Relaxed structures from a DFT study of interstitial C in Ga2O3 (C2/m)

They can include metastable forms and reference structures, such as a clean host or a free molecule. Learned potentials proposed many of the starting structures, and made any amorphous part.

A periodic cell (CGa32O48, charge -2), relaxed in r2SCAN with forces of up to 0.42 eV/Å left:
81
Lattice="7.5168 1.5199 -5.6385 -6.1282 7.5993 -0.0024 4.7396 7.5993 5.6432" pbc="T T T"
O 3.393 6.066 -5.296
Ga 5.338 6.022 -4.66
Ga 5.278 3.027 -4.586
O 7.177 3.032 -4.33
O 1.049 7.587 -4.32
Ga 8.227 4.509 -3.978
Ga 2.09 6.111 -3.955
Ga 2.069 9.111 -3.941
O 4.919 1.5 -3.454
O 4.932 4.544 -3.45
O 5.112 7.477 -3.544
O 2.539 3.03 -2.213
O 2.59 6.024 -2.197
O 8.677 7.606 -2.223
O 2.553 12.222 -2.213
C 2.725 9.121 -2.145
O 4.126 9.119 -2.109
Ga 5.398 4.602 -1.678
Ga -0.738 6.073 -1.695
Ga 5.304 7.678 -1.681
Ga -0.732 9.122 -1.686
Ga 5.304 10.565 -1.682
O 0.278 4.564 -1.393
O 6.365 6.129 -1.381
O 0.245 7.59 -1.408
O 0.235 10.66 -1.406
O 6.359 12.122 -1.375
O 6.465 9.121 -1.342
Ga 8.276 6.104 -1.06
Ga 8.307 9.119 -1.054
Ga 2.209 1.508 -1.048
Ga 2.18 4.548 -1.043
Ga 2.171 7.596 -1.027
Ga 2.161 10.65 -1.039
O 4.073 4.555 -0.36
O -2.06 6.049 -0.415
O -2.055 9.121 -0.409
O 10.183 9.122 -0.353
O 4.058 13.707 -0.372
O 4.111 7.513 -0.195
O 4.108 10.735 -0.21
O 2.024 3.031 0.333
O 1.991 6.07 0.347
O -4.098 7.588 0.332
O 2.001 12.186 0.326
O 8.14 7.599 0.357
O 8.141 10.653 0.38
O 2.008 9.12 0.5
Ga -2.173 10.696 0.979
Ga 3.915 12.16 1.046
Ga 3.899 15.185 1.023
Ga 3.899 6.107 1.087
Ga -2.247 7.598 1.092
Ga 3.868 9.129 1.086
O -0.265 4.503 1.312
O -0.321 7.594 1.349
O -0.272 10.678 1.334
O 5.825 6.072 1.416
O 5.793 9.133 1.412
O 5.822 12.197 1.416
Ga 6.792 7.61 1.646
Ga 0.648 6.06 1.654
Ga 0.637 9.125 1.709
Ga 6.789 10.658 1.66
Ga 0.716 12.173 1.665
O -2.407 9.24 2.097
O 3.551 4.582 2.195
O 3.514 13.671 2.183
O 3.537 7.605 2.278
O 3.528 10.665 2.258
O 1.14 12.144 3.445
O 1.148 15.191 3.416
O 1.146 9.137 3.467
Ga 4.035 7.59 4.023
Ga 4.028 10.634 4.001
Ga -2.117 12.135 3.972
O 5.032 9.116 4.277
O -1.106 13.658 4.269
Ga 0.742 10.635 4.607
Ga 0.806 13.676 4.599
O 2.673 10.627 5.278

A periodic cell (CGa32O48, charge -1, atomic moments summing to 0.8 μB), relaxed in r2SCAN with forces of up to 0.34 eV/Å left:
81
Lattice="7.5168 1.5199 -5.6385 -6.1282 7.5993 -0.0024 4.7396 7.5993 5.6432" pbc="T T T"
O 3.403 6.075 -5.285
Ga 5.27 3.028 -4.594
Ga 5.337 6.023 -4.65
O 7.171 3.036 -4.336
O 1.033 7.564 -4.341
Ga 8.228 4.505 -3.972
Ga 2.091 6.106 -3.955
Ga 2.024 9.093 -4.024
O 4.923 1.501 -3.456
O 5.12 7.487 -3.525
O 4.923 4.543 -3.447
O 2.552 3.045 -2.205
O 2.565 6.099 -2.179
O 8.669 7.594 -2.212
O 4.042 9.13 -2.199
C 2.719 9.162 -2.221
O 2.545 12.162 -2.197
Ga 5.401 4.59 -1.679
Ga -0.721 6.082 -1.69
Ga 5.328 7.647 -1.682
Ga -0.737 9.123 -1.69
Ga 5.332 10.585 -1.669
O 0.289 4.57 -1.387
O 6.376 6.11 -1.37
O 0.278 7.608 -1.415
O 0.249 10.65 -1.406
O 6.367 12.131 -1.358
O 6.434 9.112 -1.348
Ga 8.286 6.085 -1.06
Ga 2.21 1.516 -1.046
Ga 2.188 4.559 -1.042
Ga 8.299 9.112 -1.049
Ga 2.138 10.653 -0.959
Ga 2.146 7.589 -0.929
O 4.073 4.565 -0.361
O -2.044 6.064 -0.403
O -2.047 9.119 -0.397
O 10.183 9.118 -0.36
O 4.053 13.686 -0.374
O 4.081 7.538 -0.245
O 4.094 10.712 -0.233
O 2.032 3.028 0.346
O -4.094 7.589 0.326
O 2.002 12.176 0.347
O 1.994 6.066 0.37
O 8.135 7.598 0.353
O 8.139 10.645 0.372
O 2.003 9.108 0.472
Ga -2.179 10.69 0.991
Ga 3.88 15.181 1.02
Ga 3.908 6.101 1.08
Ga -2.233 7.597 1.075
Ga 3.887 9.135 1.097
Ga 3.924 12.162 1.051
O -0.267 4.495 1.328
O -0.306 7.588 1.336
O -0.269 10.681 1.327
O 5.821 6.087 1.403
O 5.802 9.134 1.405
O 5.827 12.188 1.423
Ga 0.642 6.05 1.67
Ga 6.802 7.613 1.656
Ga 0.626 9.125 1.712
Ga 6.803 10.654 1.668
Ga 0.702 12.184 1.679
O -2.383 9.225 2.122
O 3.554 4.578 2.199
O 3.521 13.671 2.191
O 3.537 7.607 2.253
O 3.532 10.662 2.252
O 1.164 15.2 3.42
O 1.134 9.129 3.465
O 1.144 12.15 3.451
Ga 4.029 7.595 4.007
Ga 4.034 10.64 4.003
Ga -2.113 12.144 3.976
O 5.035 9.117 4.269
O -1.102 13.669 4.257
Ga 0.753 10.638 4.608
Ga 0.813 13.681 4.597
O 2.674 10.632 5.276

A periodic cell (CGa32O48, charge +2), relaxed in r2SCAN with forces of up to 0.39 eV/Å left:
81
Lattice="7.5168 1.5199 -5.6385 -6.1282 7.5993 -0.0024 4.7396 7.5993 5.6432" pbc="T T T"
O 3.404 6.084 -5.317
Ga 5.323 3.024 -4.607
Ga 5.33 6.07 -4.612
O 1.168 7.503 -4.363
O 7.235 3.009 -4.259
Ga 2.133 9.084 -4.033
Ga 2.27 6.084 -3.827
O 4.911 7.569 -3.465
O 5.008 1.526 -3.439
O 4.943 4.561 -3.444
C 4.128 12.453 -2.419
O 2.558 3.07 -2.266
O 2.726 12.232 -2.334
O 8.652 7.605 -2.151
O 2.554 9.131 -2.231
O 2.675 6.061 -2.093
Ga 5.412 4.592 -1.673
Ga -0.673 6.068 -1.651
Ga 5.457 7.707 -1.723
Ga -0.606 9.126 -1.698
Ga 5.349 10.839 -1.733
O 0.325 4.544 -1.395
O 6.397 6.124 -1.394
O 0.353 7.581 -1.415
O 6.387 9.257 -1.425
O 0.342 10.695 -1.409
O 6.62 12.161 -1.383
Ga 2.207 1.494 -1.148
Ga 2.208 4.521 -1.02
Ga 2.221 7.624 -1.025
Ga 8.297 9.164 -1.039
Ga 2.198 10.58 -0.968
Ga 8.245 6.193 -0.92
Ga 5.86 13.636 -0.649
O -1.994 9.094 -0.474
O -2.012 6.058 -0.362
O 4.121 7.653 -0.394
O 4.129 4.535 -0.262
O 10.231 9.072 -0.344
O 4.055 10.645 -0.314
O 4.061 13.695 -0.253
O 2.053 2.978 0.258
O -4.069 7.589 0.287
O 8.209 10.628 0.344
O 1.988 12.192 0.297
O 2.09 6.04 0.395
O 8.118 7.631 0.388
O 2.023 9.099 0.361
Ga 3.973 6.2 0.887
Ga -2.126 10.489 0.861
Ga -2.182 7.528 0.991
Ga 3.934 9.151 1.051
Ga 3.858 12.177 1.105
Ga 3.894 15.216 1.095
O 5.877 12.282 1.249
O -0.266 7.554 1.335
O -0.284 4.569 1.366
O 5.789 6.056 1.392
O 5.826 9.162 1.363
O -0.297 10.624 1.384
Ga 0.657 3.029 1.469
Ga 6.832 10.688 1.594
Ga 0.748 6.066 1.698
Ga 6.761 7.616 1.659
Ga 0.685 9.081 1.682
Ga 0.679 12.15 1.684
O -2.503 9.042 2.07
O 3.583 7.57 2.167
O 3.565 10.658 2.212
O 3.545 13.694 2.242
O 3.059 4.181 2.355
O 1.29 9.087 3.405
O 1.29 12.166 3.405
O 1.21 15.191 3.38
Ga 4.012 7.516 3.955
Ga 4.08 10.605 3.968
O 5.027 9.056 4.228
O -1.039 13.63 4.194
Ga 0.956 10.609 4.529
Ga 0.876 13.695 4.533
O 2.761 10.639 5.301

A periodic cell (CGa32O48), relaxed in r2SCAN with forces of up to 0.31 eV/Å left:
81
Lattice="7.5168 1.5199 -5.6385 -6.1282 7.5993 -0.0024 4.7396 7.5993 5.6432" pbc="T T T"
O 3.409 6.095 -5.273
Ga 5.247 3.038 -4.6
Ga 5.324 6.035 -4.638
O 7.144 3.063 -4.37
O 1.013 7.53 -4.36
Ga 1.94 9.085 -4.143
Ga 8.22 4.51 -3.976
Ga 2.098 6.099 -3.943
O 4.936 1.499 -3.456
O 5.122 7.503 -3.486
O 4.895 4.552 -3.445
O 3.908 9.193 -2.352
C 2.669 9.353 -2.348
O 2.57 3.044 -2.199
O 2.546 6.143 -2.154
O 8.666 7.585 -2.194
O 2.551 12.147 -2.206
Ga 5.386 4.579 -1.683
Ga -0.704 6.09 -1.677
Ga 5.391 7.599 -1.663
Ga -0.736 9.126 -1.686
Ga 5.387 10.62 -1.628
O 0.297 4.568 -1.379
O 6.399 6.075 -1.355
O 0.325 7.626 -1.428
O 0.234 10.655 -1.398
O 6.413 9.103 -1.345
O 6.391 12.157 -1.33
Ga 8.31 6.066 -1.055
Ga 2.213 1.513 -1.043
Ga 2.194 4.539 -1.036
Ga 8.302 9.109 -1.045
Ga 2.11 10.674 -0.924
Ga 2.119 7.49 -0.798
O 4.068 4.576 -0.352
O -2.031 6.08 -0.384
O -2.038 9.11 -0.377
O 10.183 9.116 -0.365
O 4.055 13.665 -0.364
O 4.055 7.568 -0.316
O 4.101 10.683 -0.248
O -4.098 7.589 0.324
O 2.043 3.011 0.363
O 2 6.019 0.421
O 8.134 7.594 0.353
O 2 9.069 0.414
O 8.133 10.638 0.362
O 2.011 12.163 0.363
Ga -2.176 10.672 1.015
Ga 3.859 15.17 1.028
Ga 3.932 6.08 1.089
Ga -2.219 7.592 1.068
Ga 3.907 9.141 1.085
Ga 3.932 12.157 1.065
O -0.285 4.493 1.336
O -0.286 7.575 1.317
O -0.259 10.677 1.321
O 5.828 6.098 1.386
O 5.812 9.131 1.399
O 5.832 12.181 1.441
Ga 0.624 6.032 1.701
Ga 6.817 7.618 1.669
Ga 0.626 9.118 1.703
Ga 6.812 10.65 1.677
Ga 0.698 12.188 1.685
O 3.577 4.565 2.215
O 3.542 7.606 2.217
O -2.335 9.2 2.164
O 3.525 10.65 2.243
O 3.524 13.666 2.209
O 1.182 15.205 3.425
O 1.125 9.121 3.456
O 1.148 12.163 3.452
Ga 4.013 7.606 3.983
Ga 4.031 10.642 4.002
Ga -2.101 12.162 3.996
O 5.036 9.118 4.252
O -1.101 13.692 4.251
Ga 0.773 10.647 4.602
Ga 0.819 13.689 4.593
O 2.664 10.643 5.271

A periodic cell (CGa64O96, charge -2), relaxed in r2SCAN with forces of up to 0.17 eV/Å left:
161
Lattice="0 -12.1589 0 10.8679 0 5.6456 -2.7772 -6.0795 11.2817" pbc="T T T"
O -0.319 -10.624 1.308
O -0.318 -1.532 1.309
O -0.295 -7.604 1.377
O -0.296 -4.549 1.377
Ga 0.704 -12.157 1.693
Ga 0.709 -9.137 1.675
Ga 0.688 -6.076 1.68
Ga 0.711 -3.019 1.676
O 3.768 -10.523 2.109
O 3.768 -1.632 2.109
O 3.589 -7.585 2.215
O 3.59 -4.57 2.214
O 1.195 -9.056 3.437
O 1.166 -6.078 3.447
O 1.2 -3.101 3.437
C 1.357 -12.157 3.495
O 2.766 -12.157 3.541
Ga 3.951 -10.714 3.972
Ga 4.048 -7.621 3.993
Ga 4.048 -4.531 3.992
Ga 3.952 -1.44 3.973
O 5.118 -12.156 4.307
O 5.012 -9.157 4.28
O 5.029 -6.076 4.278
O 5.014 -2.996 4.279
Ga 0.819 -13.686 4.612
Ga 6.96 -12.157 4.584
Ga 0.817 -10.63 4.61
Ga 6.91 -9.129 4.601
Ga 0.818 -7.591 4.607
Ga 6.929 -6.076 4.615
Ga 0.82 -4.564 4.607
Ga 6.913 -3.023 4.599
O 8.825 -12.156 5.284
O 8.814 -9.105 5.287
O 2.711 -7.574 5.301
O 8.829 -6.077 5.299
O 2.712 -4.578 5.302
O 8.815 -3.049 5.288
O 2.75 -13.773 5.448
O 2.749 -10.538 5.447
O 6.786 -10.625 6.013
O 0.625 -9.098 6
O 6.776 -7.59 6.004
O 0.641 -6.077 5.999
O 6.776 -4.562 6.003
O 0.626 -3.056 6
O 6.787 -1.528 6.013
O 0.648 -12.16 6.148
Ga 2.515 -12.156 6.726
Ga 8.657 -10.629 6.694
Ga 2.541 -9.118 6.72
Ga 8.669 -7.6 6.687
Ga 2.553 -6.077 6.674
Ga 8.669 -4.554 6.686
Ga 2.542 -3.034 6.721
Ga 8.658 -1.522 6.695
O -1.703 -13.673 7.048
O -1.701 -10.639 7.049
O -1.696 -7.598 7.019
O 4.463 -6.074 7.044
O -1.696 -4.552 7.019
O 4.439 -12.153 7.081
O 4.463 -9.091 7.081
O 4.464 -3.056 7.08
Ga -0.694 -15.19 7.308
Ga 5.439 -13.676 7.305
Ga 5.438 -10.628 7.306
Ga -0.695 -9.118 7.308
Ga 5.469 -7.585 7.333
Ga -0.699 -6.074 7.295
Ga 5.469 -4.561 7.332
Ga -0.701 -12.156 7.369
O 2.179 -7.586 7.843
O 8.303 -6.077 7.847
O 2.18 -4.567 7.843
O 2.168 -13.689 7.92
O 8.304 -12.156 7.852
O 2.167 -10.624 7.918
O 8.289 -9.104 7.853
O 8.288 -3.05 7.852
O -0.228 -15.188 9.082
O 5.935 -13.681 9.085
O -0.246 -12.158 9.139
O 5.935 -10.632 9.085
O -0.229 -9.127 9.081
O 5.954 -7.588 9.103
O -0.219 -6.078 9.057
O 5.954 -4.566 9.102
Ga 8.781 -12.159 9.627
Ga 8.764 -9.107 9.625
Ga 2.668 -7.594 9.609
Ga 8.769 -6.078 9.624
Ga 2.668 -4.565 9.609
Ga 8.764 -3.05 9.623
Ga 2.679 -13.679 9.657
Ga 2.678 -10.639 9.656
O 3.674 -15.208 9.913
O 9.738 -13.693 9.927
O 9.737 -10.623 9.928
O 3.673 -9.11 9.912
O 9.766 -7.592 9.915
O 3.676 -6.079 9.884
O 9.767 -4.564 9.914
O 3.675 -12.158 9.952
Ga -0.555 -16.724 10.239
Ga 5.571 -15.201 10.248
Ga 5.584 -12.157 10.236
Ga 5.571 -9.114 10.249
Ga -0.554 -7.593 10.239
Ga -0.587 -13.685 10.265
Ga -0.587 -10.631 10.265
Ga 5.567 -6.078 10.265
O 1.328 -16.704 10.876
O 7.444 -15.205 10.947
O 1.324 -13.659 10.941
O 7.455 -12.158 10.943
O 1.325 -10.656 10.941
O 7.444 -9.11 10.948
O 1.328 -7.612 10.875
O 7.451 -6.077 10.948
O -0.738 -15.188 11.633
O 5.412 -13.668 11.641
O 5.413 -10.647 11.641
O -0.739 -9.128 11.632
O -0.723 -6.079 11.61
O 5.391 -4.56 11.65
O -0.743 -12.157 11.667
O 5.391 -7.596 11.65
Ga 1.203 -15.147 12.284
Ga 7.279 -13.677 12.336
Ga 7.281 -10.639 12.337
Ga 1.202 -9.166 12.283
Ga 7.265 -7.599 12.346
Ga 7.265 -4.557 12.346
Ga 1.155 -12.158 12.361
Ga 1.136 -6.078 12.377
O 3.122 -15.154 12.612
O 3.122 -9.159 12.611
O 3.079 -6.077 12.619
O 3.079 -12.157 12.67
Ga 4.036 -16.706 12.953
Ga 4.098 -13.657 12.963
Ga 4.097 -10.656 12.963
Ga 4.035 -7.606 12.953
O 6.905 -15.192 13.499
O 6.898 -12.158 13.5
O 6.906 -9.123 13.499
O 6.916 -6.078 13.502
O 4.56 -16.701 14.713
O 4.528 -13.672 14.742
O 4.529 -10.64 14.742
O 4.561 -7.611 14.712
Ga 7.378 -15.204 15.275
Ga 7.38 -12.159 15.272
Ga 7.379 -9.114 15.275
Ga 7.396 -6.08 15.276
O 8.394 -16.716 15.531
O 8.394 -7.602 15.532
O 8.371 -13.68 15.561
O 8.371 -10.638 15.562

A periodic cell (CGa64O96, charge -1, atomic moments summing to 0.8 μB), relaxed in r2SCAN with forces of up to 0.17 eV/Å left:
161
Lattice="0 -12.1589 0 10.8679 0 5.6456 -2.7772 -6.0795 11.2817" pbc="T T T"
O -0.293 -7.611 1.381
O -0.292 -4.554 1.386
Ga 0.656 -12.179 1.605
Ga 0.709 -9.141 1.676
Ga 0.691 -6.084 1.67
Ga 0.713 -3.027 1.677
O 3.765 -10.545 2.132
O 3.753 -1.626 2.121
O 3.579 -7.594 2.211
O 3.577 -4.573 2.21
O 2.668 -12.151 3.447
C 1.343 -12.114 3.414
O 1.172 -6.076 3.439
O 1.181 -9.105 3.45
O 1.179 -3.029 3.456
Ga 3.975 -10.695 3.981
Ga 4.047 -7.619 3.986
Ga 4.049 -4.546 3.984
Ga 3.975 -1.473 3.96
O 5.078 -12.166 4.298
O 5.016 -9.149 4.287
O 5.035 -6.082 4.274
O 5.017 -3.014 4.28
Ga 6.944 -12.161 4.58
Ga 6.919 -9.128 4.593
Ga 0.822 -7.595 4.598
Ga 6.94 -6.081 4.611
Ga 0.824 -4.559 4.597
Ga 6.92 -3.036 4.591
Ga 0.79 -13.686 4.699
Ga 0.787 -10.625 4.675
O 8.824 -12.162 5.276
O 8.818 -9.111 5.282
O 2.705 -7.591 5.291
O 8.836 -6.083 5.297
O 2.705 -4.567 5.289
O 8.816 -3.056 5.281
O 2.712 -13.746 5.388
O 2.723 -10.572 5.412
O 6.776 -10.635 6.002
O 0.627 -9.108 6.011
O 6.776 -7.596 6.001
O 0.644 -6.078 5.991
O 6.774 -4.565 6.001
O 0.627 -3.055 6.016
O 6.775 -1.529 6
O 0.64 -12.176 6.112
Ga 2.534 -12.155 6.735
Ga 8.647 -10.633 6.679
Ga 2.545 -9.119 6.713
Ga 8.668 -7.604 6.685
Ga 2.545 -6.081 6.673
Ga 8.668 -4.559 6.685
Ga 2.546 -3.043 6.711
Ga 8.641 -1.533 6.677
O 10.543 -10.624 6.949
O 10.535 -1.558 6.936
O -1.692 -13.683 7.029
O -1.689 -10.643 7.033
O -1.691 -7.6 7.015
O 4.454 -6.078 7.027
O -1.693 -4.563 7.015
O 4.444 -12.157 7.06
O 4.458 -9.102 7.062
O 4.457 -3.051 7.053
Ga -0.702 -15.205 7.325
Ga 5.441 -13.68 7.304
Ga 5.442 -10.632 7.306
Ga -0.7 -9.118 7.321
Ga 5.459 -7.59 7.321
Ga -0.69 -6.081 7.294
Ga 5.457 -4.563 7.319
Ga -0.71 -12.164 7.368
O 8.303 -12.162 7.841
O 8.292 -9.112 7.848
O 2.178 -7.592 7.84
O 8.313 -6.081 7.848
O 2.18 -4.57 7.84
O 2.176 -13.69 7.894
O 2.166 -10.631 7.9
O 8.292 -3.05 7.851
O -0.22 -15.192 9.088
O 5.936 -13.682 9.079
O -0.234 -12.165 9.129
O 5.938 -10.639 9.08
O -0.221 -9.135 9.086
O 5.947 -7.596 9.09
O -0.211 -6.082 9.056
O 5.944 -4.565 9.088
Ga 2.674 -13.686 9.645
Ga 8.765 -12.155 9.614
Ga 2.674 -10.643 9.646
Ga 8.769 -9.109 9.619
Ga 2.669 -7.6 9.607
Ga 8.781 -6.076 9.623
Ga 2.667 -4.569 9.609
Ga 8.779 -3.042 9.619
O 3.669 -15.209 9.903
O 9.767 -13.672 9.904
O 3.67 -12.164 9.931
O 9.748 -10.633 9.915
O 3.67 -9.118 9.905
O 9.775 -7.596 9.913
O 3.675 -6.084 9.882
O 9.779 -4.557 9.912
Ga -0.556 -16.728 10.235
Ga 5.571 -15.202 10.238
Ga 5.578 -12.161 10.233
Ga 5.571 -9.12 10.24
Ga -0.553 -7.599 10.232
Ga 5.569 -6.081 10.245
Ga -0.581 -13.69 10.268
Ga -0.582 -10.639 10.266
O 1.329 -16.714 10.887
O 7.455 -15.201 10.935
O 1.326 -13.669 10.936
O 7.457 -12.163 10.938
O 1.325 -10.661 10.936
O 7.45 -9.117 10.94
O 1.331 -7.613 10.884
O 7.453 -6.079 10.938
O -0.734 -15.204 11.643
O 5.414 -13.673 11.635
O 5.416 -10.652 11.635
O -0.733 -9.125 11.64
O 5.398 -7.603 11.638
O -0.719 -6.086 11.602
O 5.397 -4.559 11.637
O -0.742 -12.165 11.659
Ga 1.201 -15.163 12.291
Ga 7.281 -13.683 12.333
Ga 7.282 -10.641 12.334
Ga 1.203 -9.166 12.286
Ga 7.27 -7.602 12.338
Ga 7.27 -4.561 12.337
Ga 1.155 -12.164 12.354
Ga 1.156 -6.083 12.354
O 3.118 -15.162 12.613
O 3.119 -9.162 12.614
O 3.09 -6.083 12.615
O 3.076 -12.162 12.661
Ga 4.044 -16.71 12.943
Ga 4.047 -7.613 12.943
Ga 4.094 -13.663 12.955
Ga 4.095 -10.661 12.954
O 6.914 -15.198 13.493
O 6.917 -12.163 13.495
O 6.916 -9.126 13.495
O 6.91 -6.082 13.49
O 4.541 -16.71 14.71
O 4.532 -13.675 14.734
O 4.531 -10.648 14.733
O 4.545 -7.612 14.71
Ga 7.383 -15.21 15.27
Ga 7.386 -12.165 15.27
Ga 7.384 -9.12 15.272
Ga 7.39 -6.086 15.261
O 8.394 -16.725 15.532
O 8.396 -7.603 15.53
O 8.38 -13.687 15.557
O 8.379 -10.643 15.559

A periodic cell (CGa32O48, charge -1, net moment 1 μB), relaxed in HSE06 with forces of up to 0.36 eV/Å left:
81
Lattice="7.5168 1.5199 -5.6385 -6.1282 7.5993 -0.0024 4.7396 7.5993 5.6432" pbc="T T T"
O 3.404 6.077 -5.28
Ga 5.277 3.029 -4.598
Ga 5.341 6.028 -4.649
O 7.18 3.036 -4.338
O 1.04 7.562 -4.345
Ga 8.225 4.507 -3.974
Ga 2.089 6.103 -3.955
Ga 2.021 9.09 -4.037
O 4.943 1.503 -3.458
O 5.133 7.49 -3.524
O 4.941 4.543 -3.448
O 2.534 3.048 -2.202
O 2.549 6.098 -2.179
O 8.65 7.596 -2.209
O 4.025 9.131 -2.2
C 2.717 9.168 -2.225
O 2.528 12.166 -2.2
Ga 5.404 4.587 -1.678
Ga -0.714 6.085 -1.69
Ga 5.334 7.652 -1.682
Ga -0.733 9.124 -1.689
Ga 5.335 10.585 -1.666
O 0.281 4.57 -1.385
O 6.367 6.111 -1.37
O 0.275 7.611 -1.414
O 0.242 10.649 -1.403
O 6.358 12.132 -1.356
O 6.428 9.115 -1.348
Ga 2.202 1.514 -1.053
Ga 8.28 6.085 -1.061
Ga 2.182 4.562 -1.04
Ga 8.292 9.115 -1.047
Ga 2.134 10.657 -0.959
Ga 2.145 7.585 -0.925
O 4.07 4.561 -0.366
O -2.049 6.064 -0.416
O -2.054 9.117 -0.405
O 10.181 9.118 -0.368
O 4.05 13.686 -0.379
O 4.08 7.537 -0.253
O 4.092 10.712 -0.238
O -4.086 7.589 0.329
O 2.037 3.025 0.351
O 1.996 6.068 0.38
O 8.137 7.597 0.359
O 8.14 10.646 0.383
O 2.003 12.177 0.356
O 2.007 9.106 0.478
Ga -2.17 10.685 0.995
Ga 3.887 15.182 1.018
Ga 3.916 6.103 1.08
Ga -2.222 7.592 1.071
Ga 3.894 9.135 1.098
Ga 3.929 12.16 1.052
O -0.263 4.497 1.328
O -0.299 7.586 1.338
O -0.262 10.675 1.33
O 5.83 6.085 1.401
O 5.81 9.135 1.403
O 5.833 12.187 1.422
Ga 0.638 6.049 1.67
Ga 6.797 7.614 1.655
Ga 0.625 9.121 1.714
Ga 6.798 10.655 1.671
Ga 0.699 12.179 1.68
O -2.37 9.214 2.121
O 3.574 4.579 2.199
O 3.539 13.672 2.189
O 3.555 7.607 2.253
O 3.548 10.66 2.252
O 1.147 15.199 3.418
O 1.118 9.13 3.467
O 1.125 12.147 3.453
Ga 4.033 7.596 4.008
Ga 4.035 10.641 4.004
Ga -2.11 12.146 3.978
O 5.025 9.119 4.27
O -1.111 13.669 4.26
Ga 0.744 10.637 4.612
Ga 0.806 13.681 4.592
O 2.67 10.636 5.27

A periodic cell (CGa32O48, charge -2), relaxed in HSE06 with forces of up to 0.48 eV/Å left:
81
Lattice="7.5168 1.5199 -5.6385 -6.1282 7.5993 -0.0024 4.7396 7.5993 5.6432" pbc="T T T"
O 3.395 6.067 -5.292
Ga 5.341 6.028 -4.658
Ga 5.285 3.029 -4.591
O 7.184 3.035 -4.333
O 1.054 7.585 -4.324
Ga 8.223 4.512 -3.978
Ga 2.087 6.109 -3.958
Ga 2.067 9.111 -3.948
O 4.941 1.503 -3.456
O 4.95 4.545 -3.452
O 5.126 7.481 -3.543
O 2.521 3.034 -2.209
O 2.569 6.023 -2.2
O 8.659 7.607 -2.221
O 2.536 12.224 -2.214
C 2.731 9.118 -2.145
O 4.122 9.118 -2.112
Ga 5.399 4.604 -1.678
Ga -0.732 6.075 -1.695
Ga 5.307 7.684 -1.68
Ga -0.723 9.122 -1.686
Ga 5.308 10.557 -1.683
O 0.27 4.564 -1.391
O 6.356 6.131 -1.38
O 0.239 7.589 -1.405
O 0.227 10.663 -1.403
O 6.347 12.118 -1.373
O 6.463 9.121 -1.341
Ga 2.202 1.508 -1.051
Ga 8.27 6.104 -1.062
Ga 8.302 9.12 -1.053
Ga 2.174 4.551 -1.04
Ga 2.171 7.594 -1.024
Ga 2.161 10.65 -1.041
O 4.07 4.55 -0.366
O -2.066 6.05 -0.427
O -2.058 9.117 -0.419
O 10.182 9.121 -0.36
O 4.055 13.707 -0.378
O 4.112 7.51 -0.2
O 4.111 10.739 -0.215
O 2.028 3.03 0.34
O -4.092 7.588 0.335
O 1.999 12.186 0.333
O 1.99 6.071 0.358
O 8.139 7.599 0.363
O 8.142 10.654 0.39
O 2.011 9.12 0.511
Ga -2.166 10.691 0.981
Ga 3.918 12.158 1.045
Ga 3.902 15.185 1.021
Ga 3.904 6.109 1.084
Ga -2.239 7.596 1.092
Ga 3.871 9.128 1.081
O -0.261 4.505 1.313
O -0.265 10.675 1.338
O 5.833 6.073 1.415
O -0.314 7.594 1.352
O 5.8 9.135 1.41
O 5.827 12.194 1.414
Ga 6.786 7.612 1.647
Ga 0.643 6.06 1.653
Ga 0.636 9.123 1.713
Ga 6.785 10.657 1.664
Ga 0.713 12.171 1.667
O -2.391 9.235 2.095
O 3.57 4.583 2.193
O 3.532 13.669 2.18
O 3.554 7.604 2.278
O 3.546 10.662 2.258
O 1.121 12.142 3.448
O 1.132 15.192 3.416
O 1.129 9.138 3.471
Ga 4.039 7.59 4.023
Ga 4.03 10.633 4.003
Ga -2.116 12.134 3.971
O 5.025 9.116 4.28
O -1.115 13.657 4.269
Ga 0.731 10.634 4.609
Ga 0.798 13.677 4.595
O 2.668 10.633 5.271

A periodic cell (CGa32O48, charge -1, net moment 1 μB), relaxed in DD-RSH-CAM with forces of up to 0.26 eV/Å left:
81
Lattice="7.5168 1.5199 -5.6385 -6.1282 7.5993 -0.0024 4.7396 7.5993 5.6432" pbc="T T T"
O 3.409 6.072 -5.268
Ga 5.338 6.028 -4.652
Ga 5.285 3.028 -4.601
O 1.049 7.566 -4.351
O 7.188 3.034 -4.34
Ga 2.032 9.089 -4.051
Ga 8.213 4.513 -3.975
Ga 2.079 6.103 -3.956
O 4.989 1.503 -3.457
O 5.154 7.498 -3.538
O 4.985 4.542 -3.448
O 2.489 3.04 -2.203
O 2.5 6.088 -2.174
O 8.61 7.604 -2.209
O 4.03 9.136 -2.187
C 2.725 9.197 -2.223
O 2.478 12.192 -2.197
Ga 5.41 4.593 -1.673
Ga -0.698 6.084 -1.684
Ga 5.328 7.66 -1.695
Ga -0.715 9.126 -1.685
Ga 5.328 10.575 -1.671
O 0.278 4.565 -1.368
O 6.355 6.122 -1.365
O 0.28 7.612 -1.393
O 0.238 10.657 -1.382
O 6.42 9.113 -1.337
O 6.346 12.124 -1.35
Ga 2.203 1.509 -1.053
Ga 8.273 6.099 -1.056
Ga 2.18 4.552 -1.036
Ga 8.285 9.118 -1.043
Ga 2.136 10.676 -0.958
Ga 2.149 7.565 -0.905
O 4.061 4.555 -0.378
O -2.053 6.063 -0.431
O -2.056 9.116 -0.422
O 10.175 9.12 -0.378
O 4.043 13.695 -0.388
O 4.067 7.529 -0.265
O 4.085 10.721 -0.238
O -4.081 7.586 0.322
O 2.041 3.023 0.366
O 2.003 6.061 0.394
O 8.145 7.602 0.37
O 8.147 10.646 0.393
O 2.006 12.178 0.37
O 2.016 9.095 0.489
Ga -2.171 10.681 0.995
Ga 3.934 12.16 1.049
Ga 3.895 15.182 1.013
Ga 3.926 6.101 1.074
Ga -2.217 7.594 1.058
Ga 3.893 9.137 1.101
O -0.265 4.501 1.316
O -0.295 7.586 1.326
O -0.262 10.669 1.322
O 5.835 6.082 1.384
O 5.811 9.134 1.385
O 5.838 12.187 1.407
Ga 6.789 7.613 1.645
Ga 0.63 6.049 1.667
Ga 0.623 9.119 1.709
Ga 6.788 10.653 1.665
Ga 0.686 12.174 1.676
O -2.347 9.208 2.112
O 3.621 4.579 2.198
O 3.603 7.604 2.25
O 3.589 13.673 2.191
O 3.589 10.66 2.256
O 1.103 15.198 3.411
O 1.077 9.128 3.469
O 1.076 12.146 3.454
Ga 4.037 7.593 4.01
Ga 4.039 10.637 4.014
Ga -2.103 12.143 3.984
O 5.02 9.115 4.288
O -1.116 13.668 4.276
Ga 0.735 10.634 4.618
Ga 0.806 13.682 4.588
O 2.663 10.633 5.264
